DFT results

Formula, Space group, System, Method, Remark, Result, measured
Mo3WS8, #44, -, LDA, doubtful, average electron effective mass 0.53 m_e, -
SnSiO3, -, freestanding sheet, HSE06@PBE, -, calculated bandgap 4.7 eV, -
KMgSb, P4/nmm, -1% biaxial strain in the (001) plane, PET-OMat-S (machine-learned potential), -, average volume per atom 32 Å^3/atom, unstrained KMgSb (P4/nmm): volume 31.65 Å³/atom (diffraction)
Na2BiSbO6, #146, (0001) in-plane biaxial strain of +1%, PBE, -, elastic strain energy 1.819 meV atom⁻¹; average of the two in-plane principal stresses (tension taken as positive) 2.237 GPa, -
BeSiP2, #187, -, optB88-vdW, -, average volume per atom 17 Å^3/atom, -
Ni2GeSi, #4, (001) in-plane biaxial strain of +1%, PET-OMat-S (machine-learned potential), -, elastic strain energy 0.826 meV atom⁻¹; average of the two in-plane principal stresses (tension taken as positive) 1.130 GPa, -
Ga4Se3S, P3m1, "+2% uniaxial strain along [1-100], other dimensions held", PBEsol+D3(BJ), -, calculated direct band gap 0.671 eV, -
palladium diphosphide (PdP2), #15, -, MACE-MPA-0 (machine-learned potential), -, formation enthalpy -0.4 eV atom⁻¹, -
B2 RuAl, Pm-3m, at 6 GPa, LDA, -, average volume per atom 13 Å^3/atom, RuAl (Pm-3m) at ambient pressure: volume 13.39 Å³/atom (diffraction)
zinc tin trioxide (ZnSnO3), #161, (0001) in-plane biaxial strain of +1%, PBE, -, calculated bandgap 1.0 eV, unstrained ZnSnO3 (R3c): band gap 3.4 eV
lanthanum orthoniobate (LaNbO4), #115, -, PBE, -, average volume per atom 13 Å^3/atom, LaNbO4 (C2/c): volume 13.85 Å³/atom (diffraction)
cubic SrZrO3, Pm-3m, -, PBEsol, -, Poisson's ratio (Voigt–Reuss–Hill average) 0.254; v_L (polycrystal) 7.528 km/s; transverse acoustic velocity v_T in polycrystalline form 4.321 km/s; Θ_D (elastic) 591.1 K, SrZrO3 (Pnma): Poisson's ratio 0.25
BaSrHf2S6, #187, -, PBEsol, -, a-axis lattice constant 6.714 Å; cell length c 6.072 Å; ρ_calc 5.424 g/cm3; mean nearest-neighbour distance 2.684 Å, -
In2Ga2SbP3, Cmm2, +1.8% shear strain between [100] and [010], PBE, -, mean nearest-neighbour distance 2.502 Å; distance from phosphorus to the closest atom in its first coordination shell 2.437 Å; longest P–neighbour distance in the first coordination sphere 2.608 Å, -
Al3P2As, #156, -, GW (G0W0@LDA), -, calculated direct band gap 2.787 eV, -
Sn2CdSeTe2, #156, -, PET-OMat-S (machine-learned potential), without LO-TO splitting, highest-frequency Γ mode without LO–TO splitting 143 cm-1, -
Mo2Nb2CN3, #156, -, PBE, -, average volume per atom 11 Å^3/atom, -
TaMoC2, P4/mmm, -, PBEsol, -, density of states within about 0.2 eV of the Fermi energy 0.467 states/eV per atom, -
KAgBr2, #164, -, HSE06@PBE, -, calculated direct band gap 3.677 eV, -
La2FeAlO6, #225, at 3 gigapascals, LAK, "doubtful: the run may have ended in a false, metastable or unconverged electronic or spin state", density of states within about 0.2 eV of the Fermi energy 0.711 states/eV per atom; spin polarization ratio near the Fermi energy -50.59 %; maximum site-projected spin moment 2.211 μB, -
RuNbO4, #65, -, PBEsol, -, average volume per atom 11 Å^3/atom, -
monoclinic HfO2, P21/c, -, SevenNet-l3i5 (machine-learned potential), -, average volume per atom 12 Å^3/atom, volume 11.53 Å³/atom (diffraction)
Sn3TeSSe4, #8, in the unit cell of Pt3TeSSe4, PBEsol, -, density of states within about 0.2 eV of the Fermi energy 0.293 states/eV per atom, -
Sn2GeSi5, Cm, -, PW91, -, average volume per atom 24 Å^3/atom, -
Ce2TiO6, #164, -, SevenNet-l3i5 (machine-learned potential), without LO-TO splitting, highest-frequency Γ mode without LO–TO splitting 602 cm-1, -
Ge2V2Te5, #164, -, rSCAN, -, density of states within about 0.2 eV of the Fermi energy 0.650 states/eV per atom; spin polarization ratio near the Fermi energy 90.88 %; maximum site-projected spin moment 2.286 μB, -
TiTa4NbC6, #156, +0.8% [0001] uniaxial strain, PBEsol, -, a-axis lattice constant 3.123 Å; cell length c 15.42 Å; ρ_calc 11.94 g/cm3; mean nearest-neighbour distance 2.209 Å; distance from tantalum to the closest atom in its first coordination shell 2.207 Å; longest Ta–neighbour distance in the first coordination sphere 2.225 Å, -
GaAlAs2, #156, in the unit cell of GaAlP2, PBEsol, doubtful, one-third of the trace of the high-frequency dielectric tensor 10.45; directionally averaged long-wavelength refractive index 3.233, -
Rb2OsCl3Br3, #42, -, r2SCAN, -, density of states within about 0.2 eV of the Fermi energy 0.348 states/eV per atom; spin polarization ratio near the Fermi energy -99.93 %; maximum site-projected spin moment 1.541 μB, -
NbW, #65, -, PBE, -, lowest optical phonon frequency at Γ (imaginary shown as negative) 162.0 cm-1, -
LiNiGa2, Fm-3m, -, PBE, -, formation enthalpy -0.4 eV atom⁻¹, -
AgBiF4, #65, -, PBEsol, -, average volume per atom 18 Å^3/atom, -